* FePd6AlB (space group R3): a learned potential, on a structure that the potential relaxed and DFT didn't volume by a learned potential, on a structure that it relaxed and DFT didn't 13.74 Å³ per atom, formation energy by a learned potential, on a structure that it relaxed and DFT didn't -0.399 eV per atom, energy above rivals by a learned potential, on a structure that it relaxed and DFT didn't 57 meV per atom
* Li$_{3}$WO$_{5}$H (space group P$\bar{1}$): a learned potential, on a structure that the potential relaxed and DFT didn't volume by a learned potential, on a structure that it relaxed and DFT didn't 8.93 Å³ per atom, formation energy by a learned potential, on a structure that it relaxed and DFT didn't -2.161 eV per atom, energy above rivals by a learned potential, on a structure that it relaxed and DFT didn't 59 meV per atom
* Cu$_{2}$MnTiO$_{6}$ (space group Pn$\bar{3}$): a learned potential, on a structure that the potential relaxed and DFT didn't volume by a learned potential, on a structure that it relaxed and DFT didn't 9.45 Å³ per atom, formation energy by a learned potential, on a structure that it relaxed and DFT didn't -1.753 eV per atom, energy above rivals by a learned potential, on a structure that it relaxed and DFT didn't 86 meV per atom
* SbO$_{2}$ (space group P$\bar{1}$): a learned potential, on a structure that the potential relaxed and DFT didn't volume by a learned potential, on a structure that it relaxed and DFT didn't 17.21 Å³ per atom, formation energy by a learned potential, on a structure that it relaxed and DFT didn't -1.492 eV per atom, energy above rivals by a learned potential, on a structure that it relaxed and DFT didn't 107 meV per atom; vs experiment: Sb2O4 (phase not stated): formation enthalpy -213 kcal/mol (298 K); SbO2 (Pna21): volume 12.81 Å³/atom (diffraction)